Simulation summary

crystal  space group  method  atomic volume [Å³/atom]  experimental value
Zr$_7$WB$_{16}$  No. 191  r2SCAN  10.1  -
PdAgAu  No. 44  r2SCAN  16.5  -
CsSc$_4$Se$_4$S$_2$  No. 10  r2SCAN  26.8  -
cubic CdTe  -  r2SCAN  35.2  volume = 34.01 Å³/atom (diffraction)
Na$_2$PdPtIn  No. 10  r2SCAN+rVV10  21.3  -
ScTcC$_2$  No. 160  r2SCAN  10.8  -
ZrN  No. 194  LDA  11.6  ZrN (Fm-3m): volume = 11.99 Å³/atom (diffraction)
BaPtAl4Si2  P4/mmm  r2SCAN  19.3  -
CuVMo2N4  P-6m2  r2SCAN  10.1  -
AgCuMgSiS$_4$  No. 82  HSE06  20.3  -
Cu$_{16}$Cd$_7$AlSn$_7$MoTe$_{24}$Se$_8$  No. 8  r2SCAN+rVV10  28.0  -
Pd$_{16}$Se$_7$  No. 217  PBEsol  16.5  -
Nb$_3$Au$_2$  No. 139  optB86b-vdW  17.6  volume = 17.34 Å³/atom (diffraction)
Pt$_4$AlSnGe$_2$  No. 36  r2SCAN  17.0  -
MnIn$_{18}$Ga$_{17}$As$_{35}$Se  No. 6  r2SCAN+rVV10  25.3  -
Re6GaAs13  R3m  r2SCAN  16.8  -